DFT results

Hf2SnSiO8 in I-4m2, +3% biaxial strain in the (001) plane, other dimensions held | HSE06@PBE | calculated energy band gap 4.78 eV
1T-SnSSe, (0001)-plane biaxial strain: -2.4% | HSE06@PBE | calculated energy band gap 1.28 eV; vs experiment: SnSSe (alloy, P-3m1): band gap = 1.59 eV (nanostructure, diffuse reflectance)
Al6PAs3Sb2 in Pmm2, no. 25, uniaxially strained by -2.4% along [010] | HSE06@PBE | calculated energy band gap 1.25 eV
MoReS2Te2 in P3m1, no. 156, (0001)-plane biaxial strain: +1.5% | DFT-PBE | calculated energy band gap 0.00 eV
ordered Ga0.5In0.5N in P-4m2, no. 115 | mBJ | calculated energy band gap 1.41 eV; vs experiment: Ga0.5In0.5N (alloy, wurtzite, P63mc): band gap = 1.75 eV (film, 295 K, optical absorption)
full-Heusler LiIrGa2, (001)-plane biaxial strain: -1.5% | rSCAN | calculated energy band gap 0.00 eV; vs experiment: unstrained LiIrGa2 (Fm-3m): band gap = 0 eV (a metal, no gap)
NaGe3P3 in Pmc21, -3% biaxial strain in the (001) plane, other dimensions held | HSE03 | calculated energy band gap 1.52 eV; vs experiment: unstrained NaGe3P3 (Pmc21): optical gap = 2.06 eV (at an unstated temperature, by diffuse reflectance)
BNbO4 in I4_1/amd, no. 141, [110]–[001] shear strain: +4.5% | DFT-PBE | calculated energy band gap 2.62 eV